PtZn3 (Pmm2) was studied in r2SCAN+SOC, where its mean atomic volume equals 14.1 A^3/atom.

Within r2SCAN, Cs2RbNbSe3Te (Cm) is found to have an electron effective mass of 1.18 m₀.

Within SevenNet-l3i5 (machine-learned potential), Cu2CdSiO4 (C2/m) is found to have an incompressibility of 140 GPa.

K4Pd2Te3Se (Cm) was studied in r2SCAN (remark: doubtful), where its direction-averaged optical dielectric constant equals 6.780 and its zero-frequency electronic refractive index (directional average) equals 2.604.

Within r2SCAN, Ta2W2CN3 (Pmm2) is found to have a density ρ of 15.47 g/cm^3, a mean NN distance of 2.200 Å, a lattice constant a of 2.901 Å, a unit-cell parameter b of 5.806 Å, a c-axis lattice parameter of 4.994 Å and a ⟨d⟩ from the W site to its 6 NNs of 2.204 Å.

Within BEEF-vdW, Y2Zn6Ga (P-3m1) is found to have a D(E) averaged from about 0.2 eV below to about 0.2 eV above EF of 0.590 states/eV per atom.

Within LDA, Ru2Al3 (I4/mmm) (shear strain of +3.38% between the [100] and [001] directions) is found to have a D(E) averaged from about 0.2 eV below to about 0.2 eV above EF of 0.284 states/eV per atom.

RbVOBr3Cl (P1) was studied in PBEsol, where its incompressibility equals 8 GPa.

Within PET-OMat-S (machine-learned potential), Sc6AlN7 (R-3) is found to have a modulus of rigidity (Hill average) of 145.5 GPa, a Hill-averaged Young's modulus of 350.6 GPa, a second-order elastic constant C11 of 402.1 GPa, a second-order elastic constant C12 of 101.3 GPa, a second-order elastic constant C13 of 89.22 GPa and a second-order elastic constant C33 of 417.4 GPa.

ScGaN2 (Pmc21) was studied in SCAN+rVV10, where its mean atomic volume equals 12.8 A^3/atom.

CsKH2I4 (I422) was studied in SOGGA11-X, where its calculated band-gap energy equals 6.00 eV.

Within PBEsol, BeZn2CdTe4 (P-42m) is found to have a hole eff. mass (directional harmonic avg.) of 0.222 m₀, a modulus of rigidity (Hill average) of 23.05 GPa, a Hill-averaged Young's modulus of 59.94 GPa, a second-order elastic constant C11 of 71.22 GPa and a second-order elastic constant C12 of 40.06 GPa.

Within vdW-DF2, α′-CoFe is found to have a mean atomic volume of 12.2 A^3/atom. In the lab, it shows a volume of 11.66 Å³/atom (diffraction).

Within AM05, MoAs (Cmcm) is found to have a mean atomic volume of 16.0 A^3/atom.

Within r2SCAN+D3(BJ), HfSn2S5Se (Cm) is found to have a mean atomic volume of 23.6 A^3/atom.

WAu3 (Pmmm) (with the lattice vectors of WPt3) was studied in optB86b-vdW, where its calculated band-gap energy equals 0.00 eV.

CaRu3B2 (P6/mmm) was studied in PBEsol, where its ρλ perpendicular to the c-axis equals 10.79 10⁻¹⁶ Ω m², its ρλ figure of merit for c-axis transport equals 4.436 10⁻¹⁶ Ω m², its ν_VRH equals 0.341, its aggregate compressional wave velocity VP equals 6.403 km s⁻¹, its shear sound speed (polycrystalline) equals 3.145 km s⁻¹ and its ΘD (elastic) equals 448.4 K.

Within PBEsol, AlGaN2 (P3m1) (1/1 superlattice) is found to have a maximum phonon frequency at Γ (simulation cell) of 697.9 cm^-1.

PbSnO3 (R3m) was studied in PBEsol, where its calculated band-gap energy equals 1.21 eV. When PbSnO3 (Fd-3m) is measured, the band gap is 2.8 eV (powder, UV-vis diffuse reflectance).

Within HSE03, Sc3NiAu2 (P4/mmm) is found to have a D(E) averaged from about 0.2 eV below to about 0.2 eV above EF of 0.563 states/eV per atom.

PtPd3 (P-6m2) was studied in r2SCAN, where its density ρ equals 14.21 g/cm^3, its mean NN distance equals 2.753 Å, its lattice constant a equals 2.753 Å, its c-axis lattice parameter equals 9.156 Å and its shortest Pt–X distance (X any atom) equals 2.753 Å.

Within r2SCAN, Cd2BeSeTe2 (Imm2) is found to have a hole eff. mass (directional harmonic avg.) of 0.259 m₀.

Within WC+U, NiO (R-3m) (-0.75% axial strain in the [11-20] direction) is found to have a total magnetic moment per atom of 0.00 μB/atom.

Within r2SCAN, YAgIn5 (P4/mmm) is found to have an electrical resistivity at 300 K of 20.3 μΩ-cm.